Simulation summary

According to DFT (r2SCAN), rhombohedral thorium monochloride (ThCl) (R-3m) has a net spin moment of 0.00 μB/atom.

According to DFT (r2SCAN), trigonal Cu2Al3 (P-3m1) has a r2SCAN resistivity of a square wire of width 8 nm at 300 K of 24.2 micro-ohm cm.

According to r²SCAN+rVV10, orthorhombic Nb3HTe2 (Imm2) has a spin polarization of the current (negative for minority spin) of 0.0 %, a vF (rms) of 3.99 10⁵ m/s, a lowest Drude plasma frequency in any crystal direction of 1.42 eV, a resistivity scaling figure of merit ρ0 × λ of 20.1 10⁻¹⁶ Ω m², a best-axis ρλ product of 14.1 10⁻¹⁶ Ω m² and a ρλ figure of merit along the least favorable axis of 73.9 10⁻¹⁶ Ω m².

At the DFT (PBEsol) level, hexagonal BaCu (P63/mmc) shows a ρ(300 K) for 8 nm × 8 nm wire of 47.4 micro-ohm cm.

According to DFT (r2SCAN), D022 TaNi3 (I4/mmm) has a volume of 12.0 Å³/atom. In experiments on it, the volume is 12.26 Å³/atom (diffraction).

According to hybrid DFT (HSE06), NaAuSc2O4 (P-3m1) has a theoretical minimum direct band gap of 3.14 eV.

At the DFT (r2SCAN) level, orthorhombic CsZnGaS3 (Amm2) shows a calculated density of 4.03 g/cm^3, a signed distance to the hull of all other phases (positive above) of 42 meV atom⁻¹ and an E_coh per atom of 3.44 eV/atom.

According to DFT (r2SCAN), monoclinic LaBiO4 (C2/c) has a calculated density of 7.84 g/cm^3 and an E_coh per atom of 5.06 eV/atom.

According to DFT (r2SCAN), orthorhombic lanthanum yttrium sulfide (LaYS3) (Pnma) has an E_form of -2.46 eV/atom.

At the DFT (r2SCAN) level, LaAgO2 (P21/c) shows a volume of 17.2 Å³/atom.

At the r²SCAN, of the electrons alone level, TlNdTe2 (R-3m) shows a birefringence δ of 0.009 and an optical index n of 3.009.

At the r²SCAN+rVV10 level, vacancy-ordered double perovskite rubidium hexachloropalladate(IV) (Fm-3m) shows a net spin moment of 0.00 μB/atom.

According to DFT (r2SCAN), orthorhombic BaNiIn2 (Cmcm) has a volume of 26.8 Å³/atom.

At the hybrid DFT (HSE06) level, monoclinic LiAs3O4Cl2 (P21) shows a theoretical band gap of 3.69 eV.

At the Boltzmann equation in r²SCAN level, cubic CdRh2O4 (Fd-3m) shows a coherence fraction κC/(κP + κC) at 300 K from r2SCAN BTE calculations of 2 %, a directionally averaged lattice contribution to the thermal conductivity at 300 K (DFT, r2SCAN) of 25.2 W/(m K), a highest-to-lowest directional ratio of lattice thermal conductivity κl at 300 K obtained by solving the BTE with r2SCAN force constants of 1.00, a lattice thermal conductivity along the least conductive direction at 300 K (BTE, r2SCAN) of 25.24 W/(m K) and a mean relative phonon linewidth at 300 K (BTE, r2SCAN) of 0.5 %.

At the r²SCAN+D4 level, trigonal PtHf2Se4S2 (P3m1) (temperature: 300) shows a four-phonon scattering fraction for heat-carrying modes at 300 K from the Boltzmann transport equation with r2SCAN of 8 % and a phonon MFP at 50% of cumulative κL at 300 K from the Boltzmann transport equation with r2SCAN of 88.8 nm.